r²SCAN predicts that a Ca5Al6O14(110) slab in Cmc21 has an IP of 5.82 eV.
r²SCAN gives LiSc4O5 in I4/m a density of 4.22 g/cm^3, a decomposition energy ΔEd (compound minus competing phases) of 47 meV atom⁻¹, a cohesive energy per atom of 6.37 eV/atom and a DOS(EF) of 0.29 per eV per atom.
r²SCAN gives a V2B(312) slab in I4/mcm a work function Φ of 4.07 eV.
HSE06 gives monoclinic BiScO3 a theoretical band-gap energy of 4.00 eV.
r²SCAN predicts that Ba(OH)I in Pnma has a magnetic moment of 0.00 μ_B/atom.
HSE06 gives La2SnO5 in Pnma (temperature: 300) a BTE-calculated κ_latt in the direction of easiest heat flow at room temperature (DFT-HSE06) of 7.89 W/(m·K), an isotropic average of κl at room temperature in the absence of isotopic disorder (HSE06 Boltzmann transport calculation) of 5.09 W/(m·K), a 4-phonon scattering normalised by total scattering for heat-transporting modes at room temperature (phonon Boltzmann equation, HSE06 hybrid DFT) of 4.9 %, a Λ at κ_cum/κL = 0.5 (HSE06 phonon BTE, 300 K) of 68.2 nm, a lattice thermal conductivity κa at room temperature (Boltzmann transport, HSE06 hybrid functional) of 3.75 W/(m·K) and a κph,b (300 K, HSE06 BTE) of 7.89 W/(m·K).
HSE06 gives IrTaO4 in I41md a magnetic moment of 0.00 μ_B/atom.
In experiments on ZnTe (F-43m), the band gap is 2.3 eV (zincblende). DD-RSH-CAM with spin-orbit coupling gives ZnTe a theoretical band-gap energy of 2.50 eV.
HSEsol predicts that HgIn4Te2Se in P2/m has an E_f of -0.30 eV/atom.
In experiments on La2O2(SO4) (C2/c), the density is 5.58 g/cm³ (X-ray density). r²SCAN+rVV10 predicts that La2O2(SO4) in C2/c has a density of 5.51 g/cm^3, a decomposition energy ΔEd (compound minus competing phases) of -134 meV atom⁻¹ and a cohesive energy per atom of 6.20 eV/atom.
DD-RSH-CAM with spin-orbit coupling gives Cu3TaTe4 in P-43m a theoretical DD-RSH-CAM Eg(min. direct) − Eg(fundamental) of 0.68 eV.
r²SCAN, from the optical spectrum gives Sc4Zn3Ga in Im-3m an ωp,intra of 4.20 eV.
PBEsol, with HSE06's band energies predicts that RbNa2NbO4 in I-42m has a relative contribution of acoustic phonons to the resistivity for conduction electrons, to the nearest 5 per cent of 15 %, an electron momentum scattering time of 8 fs, a best-axis electron mobility from a full-matrix-element calculation of 23 cm² V⁻¹ s⁻¹, an abs(S) at ne = 10¹⁸ cm⁻³ (same model) of 410 uV/K, a DOS effective mass m*d of electrons with HSE06 band energies of 0.64 m₀ and an in-plane (basal) mobility of electrons in a uniaxial crystal of 23 cm² V⁻¹ s⁻¹.
r²SCAN predicts that a Na2Y2O(BO3)2(100) slab in P21/c has an IP of 4.23 eV.
Experiment gives LiAl (Fd-3m) a density of 1.725 g/cm³ (δ, cubic). r²SCAN gives B32 LiAl a density of 1.77 g/cm^3, a decomposition energy ΔEd (compound minus competing phases) of -16 meV atom⁻¹, a cohesive energy per atom of 2.78 eV/atom and a DOS(EF) of 0.16 per eV per atom.
r²SCAN predicts that Ni3GeS4 in C2 has a density of 4.58 g/cm^3, a decomposition energy ΔEd (compound minus competing phases) of 54 meV atom⁻¹ and a cohesive energy per atom of 4.11 eV/atom.
Boltzmann equation in r²SCAN predicts that Ca3SbN in Pm-3m has a r2SCAN BTE coherent share of κ_lat at room temperature of 4.82 %, a lattice thermal conductivity anisotropy ratio κ_max/κ_min at room temperature (BTE, r2SCAN) of 1.00, a lowest directional κL at room temperature (r2SCAN, phonon BTE) of 6.62 W/(m·K), a r2SCAN Boltzmann-equation mean phonon linewidth relative to frequency at room temperature of 1.69 % and a BTE-calculated mean phonon thermal conductivity κph at room temperature using the r²SCAN functional of 6.62 W/(m·K).
r²SCAN, static, by perturbation theory gives orthorhombic MgSiN2 a largest static nonlinear optical coefficient d for parallel polarisations of 1.54 pm/V and a static powder d_eff of 0.996 pm/V.
Boltzmann equation in r²SCAN+rVV10 gives Cu2Te in C2/m (temperature: 40) a r2SCAN Boltzmann-equation mean phonon linewidth relative to frequency at 40 K of 0.36 % and a r2SCAN BTE coherent share of κ_lat at 40 K of 0.10 %.
r²SCAN predicts that a SrRhBi(10-1) slab in P21/c has a surface energy σ of 0.56 J m⁻².
r²SCAN, for the best-conducting or the mean polarisation predicts that Sc4InN3 in P63/mmc (remark: above a zero of ε1 at 0.98 eV that is too damped to count) has a lowest plasmon energy ħω_p (highest-conductivity or averaged polarization) of 13.22 eV.
r²SCAN gives a GdV6Sn6(10-11) slab in P6/mmm a surface energy σ of 1.38 J m⁻².
When MnO (Fm-3m) is measured, the volume is 11.02 Å³/atom (diffraction). r²SCAN+rVV10 predicts that rock-salt MnO in Fm-3m has a mean atomic volume of 10.7 Å^3/atom.
r²SCAN+rVV10 gives the (11-1) surface of Hg2SiF5 in Cm a surface energy σ of 0.30 J m⁻².